Simulation summary

Nd2O2Se in P-3m1 by optB86b-vdW => atomic volume 19.4 Å³/atom; vs experiment: volume 19.12 Å³/atom (diffraction)